{"compound": "NbPtTi2", "space_group": "Ama2", "method": "MACE-MPA-0 (machine-learned potential)", "volume [Å³ per atom]": 16.5}
{"compound": "Nb4Ru6Ta3", "space_group": "R-3m", "method": "DFT-PBEsol", "volume [Å³ per atom]": 15.9}
{"compound": "H5InNa2", "space_group": "P4/mmm", "method": "hybrid DFT (HSE06)", "volume [Å³ per atom]": 14.9}
{"compound": "Ga7Pd3", "space_group": "Im-3m", "method": "PET-OMat-S (machine-learned potential)", "volume [Å³ per atom]": 17.8}
{"compound": "Ge2SeSnTe2", "space_group": "P-3m1", "system": "(11-20)-plane biaxial strain: +3%", "method": "DFT (r2SCAN)", "volume [Å³ per atom]": 28.0}
{"compound": "CH3N3O2Se", "space_group": "P-1", "method": "r²SCAN+D3(BJ)", "volume [Å³ per atom]": 11.6}
{"compound": "Ag7In", "space_group": "Fm-3m", "method": "SevenNet-0 (machine-learned potential)", "volume [Å³ per atom]": 18.6}
{"compound": "Mg4Co8Al3Si", "space_group": "Pm-3m", "method": "SevenNet-l3i5 (machine-learned potential)", "volume [Å³ per atom]": 12.1}
{"compound": "CoNbScZn", "space_group": "P4mm", "method": "MACE-MPA-0 (machine-learned potential)", "volume [Å³ per atom]": 15.9}
{"compound": "ScPt2Cd", "space_group": "P4/mmm", "method": "DFT-PBEsol", "volume [Å³ per atom]": 17.0}
{"compound": "BaO12S4Sc2", "space_group": "P-1", "method": "DFT-PBEsol", "volume [Å³ per atom]": 14.8}
{"compound": "CsScSe2", "space_group": "C2/c", "method": "DFT (r2SCAN)", "volume [Å³ per atom]": 39.3}
{"compound": "ordered GeSe0.75Te0.25", "space_group": "R3m", "method": "DFT (r2SCAN)", "volume [Å³ per atom]": 27.5}
{"compound": "Ag4F3H", "space_group": "Pm-3m", "method": "DFT (r2SCAN)", "volume [Å³ per atom]": 14.2}
{"compound": "MgZnPt6", "space_group": "Fm-3m", "method": "HISS", "volume [Å³ per atom]": 14.7}
{"compound": "IrV", "space_group": "Pm-3m", "method": "DFT (r2SCAN)", "volume [Å³ per atom]": 14.2, "measured": "IrV (P4/mmm): volume = 14.00 Å³/atom (diffraction)"}
{"compound": "C4H9NO4Se", "space_group": "Pc", "system": "pressurized to 3 GPa", "method": "MACE-MPA-0+D3(BJ) (machine-learned potential)", "volume [Å³ per atom]": 9.1}
{"compound": "orthorhombic F6Mo", "method": "rev-vdW-DF2", "volume [Å³ per atom]": 14.6, "measured": "volume = 14.21 Å³/atom (diffraction)"}
{"compound": "Hf2N2Zr", "space_group": "R3m", "system": "pressurized to 2.5 GPa", "method": "DFT-PBEsol", "volume [Å³ per atom]": 13.6}
{"compound": "Ga5RuU", "space_group": "P4/mmm", "method": "DFT (r2SCAN)", "remark": "not the ground state; doubtful", "volume [Å³ per atom]": 18.1}
{"compound": "AlBa4", "space_group": "I4/m", "method": "r²SCAN+SOC", "volume [Å³ per atom]": 52.6}
{"compound": "Cu3AsS3Se", "space_group": "Ama2", "method": "PET-OMat-S (machine-learned potential)", "volume [Å³ per atom]": 19.5}
{"compound": "As2Nb", "space_group": "C2/m", "method": "DFT-PBEsol", "volume [Å³ per atom]": 17.7, "measured": "volume = 18.01 Å³/atom (295 K, diffraction)"}
{"compound": "Ge2Pb3Sn", "space_group": "I-4m2", "method": "DFT (r2SCAN)", "volume [Å³ per atom]": 34.0}
{"compound": "CuO5PZr", "space_group": "C2/c", "method": "DFT (r2SCAN)", "volume [Å³ per atom]": 13.1}
{"compound": "Mn2STe", "space_group": "I-42d", "method": "MACE-MPA-0 (machine-learned potential)", "remark": "not the ground state", "volume [Å³ per atom]": 27.4}
{"compound": "Br6MoTl", "space_group": "Fm-3m", "method": "WC", "volume [Å³ per atom]": 46.1}
{"compound": "ordered Ga0.625Al0.375Te0.125Se0.875", "space_group": "P3m1", "method": "PET-OMAD-S+D3(BJ) (machine-learned potential)", "volume [Å³ per atom]": 23.6}
{"compound": "MgGeZnSe3", "space_group": "P3m1", "method": "WC", "volume [Å³ per atom]": 20.2}
{"compound": "Bi2Ca3MnO9", "space_group": "P-3m1", "method": "DFT (r2SCAN)", "volume [Å³ per atom]": 13.8}
{"compound": "S2Sr", "space_group": "Pnma", "method": "DFT (r2SCAN)", "volume [Å³ per atom]": 28.1}
{"compound": "NRuTa", "space_group": "P4/nmm", "method": "MACE-MPA-0 (machine-learned potential)", "remark": "doubtful: it relaxed to a cell whose proportions differ from the given one's by over 8%", "volume [Å³ per atom]": 12.3}